MgOs₂O₆ [P4₂/mnm]; hybrid DFT (HSE06); computed bandgap: 1.51 eV
ScAl₂N₃ [P3m1]; DFT (r2SCAN) (remark: the magnetic order is undecided); largest atomic magnetic moment: 0.28 μ_B; magnetic polarization J: 0.02 T; unsigned degree of spin polarisation at EF: 76 %; magnetic energy difference ΔE = E_other − EFM (lowest-energy other order): 0.0 meV per magnetic atom
YScMnNiIr [Pbcm]; DFT (r2SCAN); formation energy per atom: -0.54 eV per atom
Ca2TiVN4 [P4mm], double counting: fixed, bands: pbesol, kelvin: 600; PBEsol+DMFT at 600 K with a fixed double counting; minimum of the magnetic-ion character at the VBM and at the CBM (DMFT, 0 if gapless or if the gap is set by a wide band): 0.00 %
Tb₂CuO₄ [Cmce]; r2SCAN+U; calculated density: 8.36 g cm⁻³; ΔE vs. competing phases: 5 meV/atom
Ta₂Ir₅Si [Cmcm]; a learned potential, on a structure that the potential relaxed and DFT didn't; mean atomic volume of the structure optimised with a machine-learned potential and not with DFT: 14.53 Å³ per atom; MLFF formation energy E_form of the MLFF-optimised structure without DFT re-optimisation: -0.549 eV per atom; energy relative to competing phases from a machine-learning potential, on a geometry optimized with the potential but not with DFT: 184 meV/atom
Zn₂SiO₃Se [Pbcm]; r2SCAN+rVV10; net magnetization: 0.00 μB per atom
Sr2Pt3O8 [R-3m]; r2SCANh; computed bandgap: 2.01 eV
Ni₂InAlO₅ [C2/m]; r2SCAN+U (remark: the magnetic order is undecided); largest atomic magnetic moment: 1.69 μ_B; magnetic polarization J: 0.12 T; magnetic energy difference ΔE = E_other − EFM (lowest-energy other order): -45 meV per magnetic atom
LuScV₂Ge₂ [I4mm]; DFT (r2SCAN); G: 64 GPa; elastic modulus: 156 GPa
AgPtSe₂ [Fd3̄m]; r2SCAN+rVV10; calculated density: 9.88 g cm⁻³; ΔE vs. competing phases: 142 meV/atom; E_coh per atom: 3.86 eV per atom; N(EF): 0.43 per eV per atom
melilite-type Y₂Be₂SiO₇; DFT (r2SCAN); V/N: 10.5 Å³ per atom; vs lab value: volume 10.50 Å³/atom (diffraction)
SrCuSb₂O₅ [R3̄]; DFT (r2SCAN); computed bandgap: 0.00 eV
double perovskite NiMnSc₂O₆; r2SCAN+U; formation energy per atom: -2.78 eV per atom
CaMoO₃ [Cmcm]; r2SCAN+U; bulk modulus: 112 GPa
ZnScGaZrN₄ [Pc]; DFT (r2SCAN); net magnetization: 0.00 μB per atom
Fe₃Ag [Pm3̄m]; DFT (r2SCAN); formation energy per atom: 0.33 eV per atom
LaMnFeCrN4 [P1]; DFT (r2SCAN); calculated density: 5.96 g cm⁻³; ΔE vs. competing phases: 87 meV/atom; E_coh per atom: 5.09 eV per atom; N(EF): 0.13 per eV per atom
Mo₃B [P4₂/n]; DFT (r2SCAN); V/N: 13.1 Å³ per atom
TcMn₂C [Cmcm]; DFT (r2SCAN); V/N: 10.9 Å³ per atom
Mn3Al [P63/mmc], (11-21) surface; DFT (r2SCAN); E_vac − EF: 4.16 eV
FeO₂ [Ima2]; r2SCAN+U; V/N: 18.8 Å³ per atom; vs lab value: FeO2 (P1): volume 14.21 Å³/atom (diffraction)
pseudowollastonite-type BaGeO₃; DFT (r2SCAN); bulk modulus: 63 GPa
Zr₂MnB₆ [Pbam]; DFT (r2SCAN); calculated density: 5.91 g cm⁻³; ΔE vs. competing phases: 17 meV/atom; E_coh per atom: 6.56 eV per atom; N(EF): 0.15 per eV per atom
CoMnBO₅ [P6₃mc]; r2SCAN+U; largest atomic magnetic moment: 2.55 μ_B; magnetic polarization J: 0.00 T; magnetic energy difference ΔE = E_other − EFM (lowest-energy other order): -2 meV per magnetic atom
Hf₂V₃MnH₂ [C2/m]; DFT (r2SCAN); V/N: 12.7 Å³ per atom
ZrMoN2 [Pnma]; DFT (r2SCAN); net magnetization: 0.00 μB per atom
Pt₂GaAlTe₅ [P3̄m1], no spin; r2SCAN+rVV10; V/N: 25.4 Å³ per atom
LaGaAl [P6̄m2]; DFT (r2SCAN); net magnetization: 0.00 μB per atom
Ta₂MnB₂ [P4/mbm]; DFT (r2SCAN); computed bandgap: 0.00 eV
VSe₅ [C222₁]; r2SCAN+rVV10; computed bandgap: 0.89 eV
Li₃MnSiO₄(O₂) [P2₁/m]; hybrid DFT (HSE06); computed lowest direct bandgap: 2.51 eV; calculated density: 3.16 g cm⁻³; ΔE vs. competing phases: 207 meV/atom